Within r2SCAN, ordered In0.25Ga0.25Al0.5N (R3m) ((0001) biaxial strain, ε = -2.4%) is found to have a strain-induced change in total energy of 18.84 meV atom⁻¹ and a mean in-plane stress σ∥ (positive = tensile) of -10.73 GPa. Within HSE12s, SrTaIr (P4/nmm) is found to have a cell volume per atom of 25.9 Å^3/atom. Within r2SCAN, MgSnBr6 (R-3) ((0001) biaxial strain, ε = +3%) is found to have a perpendicular strain ε⊥ along the (0001) normal of -1.857 %. Within MS2, SrCa3O8 (P2) is found to have a reciprocal of the direction-averaged inverse hole effective mass of 1.518 m_0. Within HSE06, In2B3N5 (I-4m2) is found to have a theoretical minimum direct band gap of 1.792 eV. Experiment gives MgTa2O6 (P42/mnm) an optical gap of 4.28 eV (at an unstated temperature, from the absorption edge in transmission, on a single crystal). Within WC, MgTa2O6 (Imm2) is found to have a theoretical electronic band gap of 2.88 eV. PtZn2 (P-3m1) was studied in HISS, where its electronic DOS in a window of about ±0.2 eV centered on the Fermi energy equals 0.284 states/eV per atom. K3Na6AsP2 (Immm) was studied in PBEsol, where its bulk elastic modulus equals 24 GPa.